DFT results

Task: estimate the AM05 result for high-pressure clinoenstatite (MgSiO3) in C2/c.
Answer: calculated largest energy gap near the Fermi level 4.832 eV and calculated electronic gap between occupied and empty levels 4.832 eV
In the lab, MgSiO3 (enstatite, Pbca) shows a band gap of 8.8 eV (300 K, normal-incidence specular reflectance).

Task: estimate the PBEsol+U+SOC result for substitutional Ru on the Ge site (Ru_Ge) in post-perovskite MgGeO3 in Cmcm (substitution level 1/6) (remark: doubtful).
Answer: calculated largest energy gap near the Fermi level 1.092 eV
In experiments on undoped MgGeO3 (Pbca), the optical gap is 5.68 eV (polycrystal, 295 K, diffuse reflectance).

Task: estimate the TPSSh result for substitutional Zn on the Al site (Zn_Al) (site 2 of 2) in defect chalcopyrite HgAl2S4 (substitution level 1/16).
Answer: calculated largest energy gap near the Fermi level 2.458 eV, calculated electronic gap between occupied and empty levels 0.331 eV, net spin magnetisation per cell 1 μB and maximum atom-resolved spin moment 0.097 μB

Task: estimate the OFR2 result for Hf substituting for Ti in geikielite (MgTiO3) in R-3 (7.14% Hf).
Answer: calculated largest energy gap near the Fermi level 3.757 eV and calculated electronic gap between occupied and empty levels 3.757 eV
In experiments on undoped MgTiO3 (R-3), the band gap is 3.7 eV (298 K).

Task: estimate the HSE result for substitutional Ni on the Al site (Ni_Al) in orthorhombic perovskite ScAlO3 (substitution level 1/8).
Answer: calculated largest energy gap near the Fermi level 2.580 eV, calculated electronic gap between occupied and empty levels 2.580 eV, net spin magnetisation per cell 1 μB and maximum atom-resolved spin moment 0.871 μB

Task: estimate the DFT-LDA result for substitutional W on the Mo site (W_Mo) (site 1 of 2) in LiAlMo2O8 in P-1 (substitution level 1/8).
Answer: calculated largest energy gap near the Fermi level 3.787 eV and calculated electronic gap between occupied and empty levels 3.787 eV

Q: What does HSE06+SOC give for NpIn3 in Pm-3m (remark: doubtful)?
A: The calculated largest energy gap near the Fermi level is 0.987 eV and the calculated electronic gap between occupied and empty levels is 0.432 eV.

Q: What does HSE give for Sr2Zn2Sb2O in P6_3/mmc?
A: The calculated largest energy gap near the Fermi level is 1.136 eV and the calculated electronic gap between occupied and empty levels is 1.136 eV.